Task: estimate the HSE06 hybrid DFT result for intermetallic RhPdZnAl [P4mm] (+1.5% uniaxial strain along [110]).
Answer: V/N 13.7 Å^3/atom

Task: estimate the DFT (PBEsol) result for Ni2B [I4/mcm].
Answer: V/N 8.5 Å^3/atom
Experimentally, it has a volume of 8.82 Å³/atom (diffraction).

Q: What does PET-OMat-S+D3(BJ) (machine-learned potential) give for the zinc selenide ZnSe [Cmc2_1]?
A: The V/N is 22.7 Å^3/atom.
As measured, ZnSe (F-43m) has a volume of 22.55 Å³/atom (diffraction).

Task: estimate the MACE-MPA-0 (machine-learned potential) result for intermetallic ScIrSn [F-43m].
Answer: V/N 21.5 Å^3/atom

Q: What does HSE06 hybrid DFT give for Cu3Au-type NbIr3 (+3% uniaxial strain along [110])?
A: The V/N is 14.9 Å^3/atom.
Experimentally, unstrained NbIr3 (Pm-3m) has a volume of 14.72 Å³/atom (diffraction).

Task: estimate the DFT (PBEsol) result for Hf2TiTaN [P4/mmm].
Answer: V/N 16.1 Å^3/atom

Task: estimate the r2SCAN meta-GGA result for the strontium titanium ruthenium oxide Sr2TiRuO6 [I4/m] (at 10 GPa).
Answer: V/N 11.4 Å^3/atom

Task: estimate the DFT-LDA result for Sc2InYN4 [P2/m].
Answer: V/N 12.0 Å^3/atom

Q: What does rVV10 give for SbS [P-3m1]?
A: The V/N is 26.4 Å^3/atom.

Q: What does optPBE-vdW give for MnCo2CuN [P4/mmm]?
A: The V/N is 10.8 Å^3/atom.

Task: estimate the DFT (PBEsol) result for the yttrium lutetium nickel antimonide YLuNi2Sb2 [P-4m2] (2 + 2 superlattice).
Answer: V/N 20.1 Å^3/atom

Q: What does PET-MAD-S 1.6 (machine-learned potential) give for the zirconium tantalum tin sulfide ZrTaSn2S8 [C2/m]?
A: The V/N is 23.7 Å^3/atom.

Q: What does HSE06 hybrid DFT give for intermetallic Ba2AgCu [R3m]?
A: The V/N is 40.3 Å^3/atom.

Q: What does r²SCAN+rVV10 give for PdTe [R-3m]?
A: The V/N is 22.6 Å^3/atom.
When PdTe (P63/mmc) is measured, the volume is 21.17 Å³/atom (diffraction).

Task: estimate the HSE12s result for Cs2PbCl2At2 [I4/mmm] (at 1.5 GPa).
Answer: V/N 42.1 Å^3/atom

Q: What does HSE06 hybrid DFT give for Hg2 Mn5 S6 Se1 [Imm2] (remark: not the ground state)?
A: The V/N is 24.2 Å^3/atom.